With rVV10, we obtain for TiSTe (P3m1) an average volume per atom of 23.9 Å^3/atom.

With DFT (PBEsol), we obtain for PdSeS (P21/c) an average volume per atom of 19.7 Å^3/atom.

Calculations on Te₂As₂S (C2/m) with PET-OMat-S+D3(BJ) (machine-learned potential) (remark: doubtful: it relaxed to a cell whose proportions differ from the given one's by over 8%) yield an average volume per atom of 25.0 Å^3/atom.

With Stillinger-Weber (force field), we obtain for Zn₂Cd₂Se₂STe (Pmm2) an average volume per atom of 25.8 Å^3/atom.

Calculations on InGaNAs (Pm) with SevenNet-l3i5 (machine-learned potential) yield an average volume per atom of 19.2 Å^3/atom.

With DFT (PBEsol), we obtain for LaCo₄Zn (P-6m2) an average volume per atom of 14.3 Å^3/atom.

In experiments on HgTe (F-43m), the volume is 33.50 Å³/atom (diffraction). With SevenNet-0 (machine-learned potential), we obtain for wurtzite HgTe an average volume per atom of 37.0 Å^3/atom.

In the lab, NiTi2 (Fd-3m) shows a volume of 15.11 Å³/atom (diffraction). Calculations on NiTi2 (Fm-3m) with DFT (PBE) yield an average volume per atom of 16.6 Å^3/atom.

In experiments on SiO2 (C2221), the volume is 15.08 Å³/atom (diffraction). With DFT (r2SCAN), we obtain for orthorhombic tridymite (SiO₂) (C222₁) an average volume per atom of 14.9 Å^3/atom.

With MACE-MPA-0 (machine-learned potential), we obtain for Sr₂HfZrO₆ (P4/mbm) an average volume per atom of 14.2 Å^3/atom.

Measurements on AlAs (F-43m) find a volume of 22.67 Å³/atom (diffraction). With DFT (LDA), we obtain for AlAs (Cmc2₁) (remark: doubtful) an average volume per atom of 22.4 Å^3/atom.

With WC, we obtain for Ba₂Te₃ (I4₁md) (remark: doubtful) an average volume per atom of 36.7 Å^3/atom.

When ScN (Fm-3m) is measured, the volume is 11.39 Å³/atom (diffraction). Calculations on rock-salt ScN (Fm-3m) with DFT (LDA) yield an average volume per atom of 10.9 Å^3/atom.

With DFT (PBEsol), we obtain for Ti₂TaHfSi₄ (Pmmm) an average volume per atom of 15.2 Å^3/atom.

Experiment gives ZnTe (F-43m) a volume of 28.08 Å³/atom (diffraction). Calculations on ZnTe (P6₄22) with MACE-MPA-0 (machine-learned potential) yield an average volume per atom of 26.6 Å^3/atom.

With SevenNet-0 (machine-learned potential), we obtain for Sr2CaMgF8 (I4/mmm) an average volume per atom of 14.4 Å^3/atom.

Calculations on Cd₆SeS₅ (Cm) with DFT (r2SCAN) yield an average volume per atom of 25.9 Å^3/atom.

Calculations on SiTeS (I212121) with SevenNet-l3i5 (machine-learned potential) yield an average volume per atom of 29.4 Å^3/atom.

Calculations on InGaSeTe (C2) with MACE-MPA-0 (machine-learned potential) yield an average volume per atom of 31.2 Å^3/atom.

Calculations on α-NaFeO2-type SrHfN2 (R-3m) with PET-MAD-S 1.6 (machine-learned potential) yield an average volume per atom of 14.1 Å^3/atom.

Calculations on RuSi (P-6m2) with PET-OMat-S (machine-learned potential) yield an average volume per atom of 13.6 Å^3/atom.

Calculations on Ge₅STe₄ (Cm) with DFT (LDA) yield an average volume per atom of 24.0 Å^3/atom.

Calculations on HfZrAlN₃ (C2) with DFT (PBEsol) yield an average volume per atom of 10.7 Å^3/atom.

Experiment gives Ge (Fd-3m) a volume of 22.63 Å³/atom (298 K, diffraction). Calculations on diamond-cubic Ge (Fd-3m) with GFN1-xTB (tight binding) yield an average volume per atom of 24.4 Å^3/atom.

With DFT (PBEsol), we obtain for ilmenite-type ZnTiO₃ an average volume per atom of 10.2 Å^3/atom.

Calculations on SnGeSi₂O₈ (Pm) with DFT (PBEsol) yield an average volume per atom of 9.3 Å^3/atom.

Experiment gives C (Fd-3m) a volume of 5.67 Å³/atom (diffraction). With rev-vdW-DF2, we obtain for C (R-3m) an average volume per atom of 8.9 Å^3/atom.

Experiment gives RhTe2 (Pa-3) a volume of 22.27 Å³/atom (diffraction). Calculations on RhTe2 (C2/m) with PBE+D3(BJ) yield an average volume per atom of 23.3 Å^3/atom.

Calculations on In₄AlP₄Sb (I-4) with PBE+D3(BJ) yield an average volume per atom of 25.9 Å^3/atom.

With MACE-MPA-0 (machine-learned potential), we obtain for Ba2SO (P4/mmm) an average volume per atom of 28.3 Å^3/atom.

Calculations on Mg₃ZnSe₄ (Cmmm) with PET-OMAD-S (machine-learned potential) yield an average volume per atom of 19.8 Å^3/atom.

With MACE-MPA-0 (machine-learned potential), we obtain for BaCo₂AsPO₈ (R3) an average volume per atom of 13.4 Å^3/atom.